First-principles data

When orthorhombic ordered Mg₀.₅Zn₀.₅O (Pmn2₁) (uniaxial strain ε = -2% along [010]) is calculated with rigid-ion Morse (force field), the energy relative to the unstrained cell is 1.305 meV/atom and the uniaxial stress, positive in tension is -1.747 GPa.

We ran GGA-PBEsol on orthorhombic ordered Ge₀.₂₅Si₀.₇₅ (Fmm2) and found that its lattice constant a is 3.884 Å, its lattice constant b is 9.452 Å, its lattice constant c is 9.566 Å, its density is 2.967 g/cm³, its mean distance to the nearest neighbour is 2.365 Å and its shortest distance from Ge to its first shell of neighbours is 2.387 Å.

We ran DFT-LDA on tetragonal LiZnH₂ (lithium zinc hydride) (P4/mmm) (remark: doubtful: it includes the strain energy of another functional's geometry) and found that its formation energy is -0.1 eV per atom.

We ran DFT-LDA on ZB GaAs and found that its volume is 22 Å³ per atom. Measurements on it find a volume of 22.59 Å³/atom (diffraction).

We ran GGA-PBEsol on HfZrSiGe (Pm) (-1% biaxial strain in the (001) plane) and found that its volume is 17 Å³ per atom.

We ran RPBE on a sheet of WMoTe4 (+1.6% biaxial strain in its plane) (remark: doubtful: the k-points may have missed a band edge, or a crossing of bands) and found that its calculated smallest direct gap is 0.924 eV.

We ran GGA-PBEsol on monoclinic IrPt₃Si₄ (iridium platinum silicide) (Pm) and found that its mean distance from the Pt site to its 10 nearest neighbours is 2.658 Å.

When trigonal Al₂YScO₆ (aluminum yttrium scandium oxide) (P3m1) is calculated with MACE-MPA-0 (machine-learned potential), the formation energy is -3.0 eV per atom.